Simulation summary

| Formula | Space group | Case | Method | Remark | Result | experimental value |
|---|---|---|---|---|---|---|
| cubic PdSi₂ | Fm3̄m | - | DFT (PBEsol) | - | mean atomic volume 15.9 A^3/atom | - |
| AgNO3 | R-3c | - | HSEsol | without LO-TO splitting | maximum zone-center phonon frequency (no LO-TO splitting) 1425 cm^-1 | - |
| tetragonal Ir₂ZnAl | P4/mmm | - | hybrid DFT (HSE06) | - | lowest zone-center optical phonon frequency (negative if imaginary) 114.9 cm^-1 | - |
| monoclinic CsInI₂ | C2/c | - | DFT (PBEsol) | - | mean atomic volume 48.7 A^3/atom | - |
| InAl2P2Sb | I-4m2 | at 8 GPa | DFT (r2SCAN) | - | theoretical E_g 1.12 eV | - |
| SrMgAu2Ga2 | P-3m1 | - | DFT (PBEsol) | - | K_0 69 GPa | - |
| rhombohedral Mg₂Cd₃S₄Se | R3m | under biaxial strain of -1.5% in the (101̄0) plane | DFT (r2SCAN) | - | theoretical E_g 1.65 eV | - |
| orthorhombic BaSr₃SnGe₃ | Pmm2 | - | DFT (PBEsol) | - | theoretical E_g 0.00 eV | - |
| In2PtAg | P4/mmm | - | DFT (PBEsol) | - | lowest zone-center optical phonon frequency (negative if imaginary) 45.92 cm^-1 | - |
| trigonal MgZrTeO₆ | P312 | under biaxial strain of +1% in the (112̄0) plane | hybrid DFT (HSE06) | without LO-TO splitting | maximum zone-center phonon frequency (no LO-TO splitting) 695 cm^-1 | - |
| tetragonal Ti₂MoNbC₄ | P4mm | - | HISS | - | near-Fermi-level density of states (DOS, window half-width ≈ 0.2 eV) 0.233 states/eV per atom | - |
| rhombohedral SrRh₂Zn | R3̄m | - | HSE03+SOC | - | theoretical E_g 0.00 eV | - |
| tetragonal Sc₂Ag₃ | I4/mmm | under 7.5 GPa pressure | hybrid DFT (HSE06) | - | lowest zone-center optical phonon frequency (negative if imaginary) 104.2 cm^-1 | - |
| SiF4 | I-43m | at 8 GPa | rVV10 | without LO-TO splitting | maximum zone-center phonon frequency (no LO-TO splitting) 938 cm^-1 | - |
| trigonal LaAu₂ZnGa₂ | P3̄m1 | - | DFT (r2SCAN) | - | mean atomic volume 20.0 A^3/atom | - |
| hexagonal tricopper arsenide (Cu₃As) | P6₃22 | - | hybrid DFT (HSE06) | - | mean atomic volume 15.5 A^3/atom | Cu3As (P-3c1): volume = 13.48 Å³/atom (diffraction) |
| SiP | C2/m | - | DFT (LDA) | - | theoretical E_g 0.84 eV | SiP (Cmc21): band gap = 1.71 eV |
| cubic NbRh | Pm3̄m | - | DFT (r2SCAN) | without LO-TO splitting | maximum zone-center phonon frequency (no LO-TO splitting) 45 cm^-1 | - |
| rhombohedral Mo₂SSeTe₂ | R3m | - | rVV10 | - | conduction-band effective mass 0.95 m₀ | - |
| orthorhombic CrGa | Cmcm | - | DFT (PBEsol) | - | near-Fermi-level density of states (DOS, window half-width ≈ 0.2 eV) 0.944 states/eV per atom; mean Fermi velocity ⟨v_F⟩ 2.173 10⁵ m/s; DOS spin polarization near E_F 42.27 %; maximum site-projected spin moment 0.784 Bohr magnetons | - |
| trigonal TaSi₄C₄Sn | P3m1 | - | optB88-vdW | doubtful: it includes the strain energy of another functional's geometry | formation enthalpy 0.19 eV/atom | - |
| hexagonal scandium antimonide (ScSb) | P6₃/mmc | - | TM | - | mean atomic volume 30.8 A^3/atom | ScSb (Fm-3m): volume = 25.14 Å³/atom (diffraction) |
| hexagonal LiBa₂CuP₂ | P6̄m2 | - | PET-MAD-S 1.6+D3(BJ) (machine-learned potential) | - | formation enthalpy -1.00 eV/atom | - |
| monoclinic Cs₃Rb₃H₃BrCl₂ | Cm | - | DFT (PBEsol) | - | formation enthalpy -1.06 eV/atom | - |